formula  space group  system  method  remark  result  lab value
Au2InSeS2  Cc  -  PET-OMAD-S (machine-learned potential)  -  lowest q = 0 optical phonon frequency ν_opt (minus sign if imaginary) 45.36 cm⁻¹  -
paramelaconite (Cu₄O₃)  -  -  MACE-MPA-0 (machine-learned potential)  -  V/N 12.3 Å³ per atom  volume = 12.09 Å³/atom (diffraction)
Co₂Cu  No. 10  -  EAM (force field)  -  lowest q = 0 optical phonon frequency ν_opt (minus sign if imaginary) 106.4 cm⁻¹  -
IrO₆Sr₂Zr  No. 12  P = 2 GPa  SevenNet-l3i5 (machine-learned potential)  -  V/N 13.3 Å³ per atom  -
HfSe₁₀Sn₄  No. 164  +0.5% isotropic strain within the (0001) plane  rev-vdW-DF2  -  harmonic mean of the directional hole effective masses 0.547 m0; energy relative to the unstrained structure 0.441 meV per atom; mean in-plane stress (negative in compression) 0.566 GPa  -
Mg₂Mn₂S₃Te  No. 160  -  PBEsol+DMFT  -  largest persistent d-electron local moment in the paramagnet 4.812 μ_B; highest instantaneous on-site magnetic moment of the d electrons 4.832 μ_B  -
Al₃CoHf₃Pt₂  No. 189  -  r²SCAN  -  V/N 16.7 Å³ per atom  -
Ge₈PdPt₃  No. 221  -  SevenNet-l3i5 (machine-learned potential)  -  Voigt–Reuss–Hill shear modulus 5.70 GPa; VRH Young's modulus 16.75 GPa; elastic constant C11 98.96 GPa; elastic constant C12 90.96 GPa; elastic constant C44 7.22 GPa; ν (Hill average) 0.470  -
As₂Sc₃Se  No. 164  -  SCAN  -  reflectance R at λ = 589 nm 32.64 %; refractive index at 589 nm 3.073; 589 nm extinction coefficient 1.288; refractive index at 193 nm 1.850; 193 nm extinction coefficient 1.783  -
VMoNi8  P4/m  +1.6% uniaxial strain along [100]  HSE  -  V/N 11.0 Å³ per atom  -
In₃N₇Sc₄  No. 139  P = 12 GPa  r²SCAN  -  unit cell dimension a 3.179 Å; lattice parameter c 31.55 Å; density ρ 6.484 g/cm3; avg. NN distance r_NN 2.207 Å; shortest In–neighbor distance in the first coordination shell 2.248 Å; longest In–X distance (X = first-shell neighbor) 2.310 Å  -
S₃Se₅Sn₃Ta  No. 6  -  rev-vdW-DF2  doubtful: the average over energy may be far from the value at the Fermi level itself, and can even change the other way  density of states N(E) averaged over approximately E_F ± 0.4 eV 0.218 states/eV per atom  -
CGe₂Si₇  No. 44  -  DFT-LDA  doubtful: the gap is so narrow that the bands may be crossed or inverted  calculated E_g 0.02 eV  -
beta-Co₂O₇P₂  -  magnetic moments in a 120° spiral  DFT-LDA  -  maximum atom-resolved spin moment 2.554 μ_B; energy relative to the state initialized with parallel spins -3.416 meV per Co atom  -
Sn3Si3N8  Pm  -  HSE  doubtful: it includes the strain energy of another functional's geometry  enthalpy of formation -0.35 eV atom⁻¹  -
Pb₃Se₂Sn₂Te₃  No. 12  -  GGA-PBEsol  -  Voigt–Reuss–Hill shear modulus 29.03 GPa; VRH Young's modulus 72.65 GPa; ν (Hill average) 0.251; v_L (polycrystal) 3.381 km/s; aggregate shear-wave velocity V_S 1.948 km/s; elastic-constant Debye temperature T_D 206.4 K  -